First-principles data

With PBE, we obtain for zinc blende SiC (+1.2% uniaxial strain along [110]) a calculated band gap of 1.26 eV. As measured, unstrained SiC (cubic 3C zincblende, F-43m) has a band gap of 2.4 eV.